Calculated properties

tetragonal CsInSnI₄ (space group I4mm, No. 107)
functional: r2SCAN+SOC
valence spin splitting: 11 meV
conduction spin splitting: 10 meV
conduction spin splitting coefficient α: 0.75 eV Å

orthorhombic LaPtIn₂ (space group Cmcm, No. 63)
functional: r2SCAN meta-GGA
elastic constant (C11): 140 GPa
elastic constant (C12): 70.2 GPa
elastic constant (C13): 89.6 GPa
elastic constant (C22): 112 GPa
elastic constant (C23): 54.9 GPa
elastic constant (C33): 109 GPa

ScZrPdPt (space group F-43m)
functional: r2SCAN meta-GGA
bulk modulus: 141 GPa

monoclinic RbZrP₂Se₇ (space group C2, No. 5)
functional: r2SCAN+rVV10
nearest neighbours (P–Se): 2.21 Å
nearest neighbours (Zr–Se): 2.69 Å
nearest neighbours (Rb–Se): 3.55 Å

cubic Ba₂LaAsO₆ (space group Fm3̄m, No. 225)
functional: r2SCAN meta-GGA
gap slope with pressure: 71.5 meV/GPa
computed gap slope with log volume: -10.0 eV
computed least direct gap slope with log volume: -10.1 eV
hydrostatic bulk modulus: 140 GPa

tetragonal CaLa₂Te₂ (space group P4/mbm, No. 127)
functional: r2SCAN+rVV10
states at the Fermi level per eV per atom of its element (Ca 3d): 0.84
states at the Fermi level per eV per atom of its element (La 5d): 1.17
states at the Fermi level per eV per atom of its element (La 4f): 0.17
states at the Fermi level per eV per atom of its element (Te 5s): 0.016
states at the Fermi level per eV per atom of its element (Te 5p): 0.071

TaNb2Si6 (space group C222)
functional: r2SCAN meta-GGA
reflectance (450 nm): 53 %
reflectance (550 nm): 52 %
reflectance (633 nm): 47 %
reflectance (650 nm): 47 %

PuBe13 (space group Fm-3c)
functional: r2SCAN meta-GGA
states at Fermi level with spin-orbit coupling: 0.21 per eV per atom

La3As2S (space group Immm)
functional: r2SCAN+rVV10
bulk modulus: 76 GPa

orthorhombic FeB (space group Cmcm, No. 63)
functional: r2SCAN meta-GGA
mean spins with what they induce (Fe): 1.91 μB

triclinic C₂₁H₁₆OS (space group P1̄, No. 2)
functional: HSE06 hybrid DFT
computed band gap: 3.48 eV

L12 LaPd₃
functional: r2SCAN meta-GGA
volume: 18.5 Å³ per atom
experiment: volume = 18.98 Å³/atom (diffraction)

triclinic C₁₈H₁₈O₂ (space group P1̄, No. 2)
functional: r2SCAN+rVV10 shifted to the HSE06 gap
onset of direct absorption at 1 per μm: 4.66 eV
computed onset above band gap: 0.23 eV
onset of direct absorption at 10 per μm: 4.90 eV
direct absorption at 589 nm: 0.00 per μm
efficiency of an ideal solar cell 0.5 μm thick by direct absorption: 0.0 %

orthorhombic CaLa₅Mg₆ (space group Cmmm, No. 65)
functional: r2SCAN meta-GGA
elastic constant (C11): 68.1 GPa
elastic constant (C12): 0.5 GPa
elastic constant (C13): 26.4 GPa
elastic constant (C22): 62.0 GPa
elastic constant (C23): 28.7 GPa
elastic constant (C33): 41.9 GPa

trigonal BiMgAtO₆ (space group P312, No. 149)
functional: r2SCAN meta-GGA
hole mass (in the ab plane): 0.62 m_e
hole mass (along c): 0.55 m_e

orthorhombic V₂RhIr (space group Amm2, No. 38)
functional: r2SCAN meta-GGA
computed band gap: 0.00 eV